First-principles data

1. orthorhombic NbNi$_{3}$ [Fmmm]: DFT-PBEsol density of states within about 0.4 eV of the Fermi level 0.516 states/eV per atom
2. tetragonal BaTi$_{4}$O$_{6}$ [P4/mmm], hafnium atom occupying a titanium lattice site (Hf$_\text{Ti}$) (4-fold site), 1/12 substitution: DFT-HSE06 density of states within about 0.4 eV of the Fermi level 0.223 states/eV per atom
3. tetragonal Zr$_{2}$Ge [P4/nmm], (001)-oriented surface, 7.7 Å thick film: DFT-HSE06 calculated band gap 0.00 eV
4. orthorhombic MgCdS$_{2}$ [Pmc2$_{1}$], (110)-oriented surface, 14.1 Å thick film: DFT-PBEsol calculated band gap 2.17 eV
5. Pd2In3 [P4/mbm], (100) surface, 3.6 Å film: DFT-PBEsol work function 4.35 eV
6. tetragonal La$_{2}$YNi [P4mm], platinum atom occupying a nickel lattice site (Pt$_\text{Ni}$), 1/8 substitution: DFT-HSE06 density of states within about 0.4 eV of the Fermi level 0.957 states/eV per atom
7. MgCd4SeTe4 [Cm]: DFT-HSE06 formation energy -0.72 eV/atom
8. rhombohedral B$_{2}$PSb [R3m], (11$\bar{2}$0)-oriented surface, 6.9 Å thick film: TM (remark: doubtful: it includes the strain energy of another functional's geometry) surface energy 1.23 J/m2
9. Rh2O3(II)-type alumina: DFT-PBEsol volume 8.4 Å³/atom; vs experiment: Al2O3 (R-3c): volume 8.49 Å³/atom (diffraction)
10. tetragonal TaIr$_{3}$Al$_{2}$ [P4/mmm], neutral vacancy on the tantalum sublattice (V$_\text{Ta}$), 24-atom supercell: DFT-PBEsol density of states within about 0.4 eV of the Fermi level 0.399 states/eV per atom
11. tetragonal actinium oxychloride [P4/nmm]: DFT-HSE06 formation energy -3.35 eV/atom
12. trigonal Mg$_{6}$Rh$_{2}$Pt [P$\bar{3}$m1]: r²SCAN+SOC density of states within about 0.4 eV of the Fermi level 0.304 states/eV per atom